Calculated properties

Measurements on ZnO (P63mc) find a volume of 11.90 Å³/atom (293 K, diffraction). With LDA, we obtain for zinc(II) oxide (F-43m) an average volume per atom of 12 A^3/atom.